## 18R-ZnS in #160, under biaxial strain of +0.5% in the (0001) plane
Stillinger-Weber (force field) results
volume: 19.8 Å³ per atom
measured: unstrained ZnS (16-layer polytype, P63mc): volume = 19.78 Å³/atom (diffraction)

## ZnAl2O4 spinel in Fd-3m, +1.2% biaxial strain in the (001) plane
PBEsol+U results
computed smallest direct gap: 4.212 eV